DFT results

According to r2SCAN, EuZn2PAs in P3m1 has a net spin moment of 1.40 μB/atom.

At the PBEsol level, Ga2Al2PSb3 in P-4m2 shows a calculated electronic band gap of 0.41 eV.

According to MACE-MPA-0 (machine-learned potential), ordered EuS0.5Te0.5 in P4/mmm has a formation energy of -1.81 eV atom⁻¹.

According to Stillinger-Weber (force field), Cd3HgTe2Se2 in Pm has a compression modulus of 47 GPa.

At the PBE level, LaAlO3 in Imma ((001) plane strained biaxially by +1.2%) shows a V/N of 11.4 Å³ per atom. Experiment gives unstrained LaAlO3 (Pm-3m) a volume of 11.08 Å³/atom (diffraction).

According to r2SCAN+rVV10, CuFeSeTe in Pmm2 has a near-Fermi-level density of states (DOS, window half-width ≈ 0.2 eV) of 0.488 states/eV per atom, an average Fermi velocity of 3.776 10⁵ m/s, a spin polarization around the Fermi energy of -34.28 % and a largest atomic spin magnetic moment of 3.230 μB.

According to AM05, cubic perovskite SrNbO3 in Pm-3m (+1.2% biaxial strain in the (001) plane) (remark: doubtful: it includes the strain energy of another functional's geometry) has a strain energy per atom of 11.49 meV atom⁻¹.

At the LDA level, SnSi5 in P3m1 (remark: without LO-TO splitting) shows a highest phonon wavenumber at q = 0 (without LO–TO splitting) of 493 cm^-1.

According to HSE06, BeMgO2 in P3m1 has a calculated minimum vertical band gap of 5.543 eV.

According to LDA (VWN), FeCl2 in R-3m (-0.75% biaxial strain in the (0001) plane) has a net spin moment of 1.33 μB/atom. When unstrained FeCl2 (R-3m) is measured, the saturation moment per atom is 1.467 μB (single crystal, in a saturating field, 4.2 K, saturation magnetisation above the metamagnetic transition).

According to PBEsol+D3(BJ), orthorhombic SiSe2 in Ibam ((100) in-plane biaxial strain of +3%, no out-of-plane cell relaxation) has an effective mass of electrons of 0.77 m0.

According to PET-OMat-S (machine-learned potential), TlGeI3 in P2_1/m has a V/N of 42.2 Å³ per atom.

According to PBE0, cubic ZrO2 in Fm-3m (under 3 GPa) has a calculated electronic band gap of 5.84 eV. As measured, ZrO2 (cubic fluorite, Fm-3m) at ambient pressure has a band gap of 5.8 eV (indirect).

According to HSEsol, ScBi2FeO6 in R3 ([0001] axis strained uniaxially by -0.75%) (remark: not the ground state) has a net spin moment of 0.50 μB/atom.

According to PBEsol, WC-type NbN in P-6m2 (+2.4% shear strain between [1-100] and [11-20]) (remark: without LO-TO splitting) has a highest phonon wavenumber at q = 0 (without LO–TO splitting) of 547 cm^-1.

According to HSE03, GaBP2 in P3m1 has a calculated electronic band gap of 0.87 eV.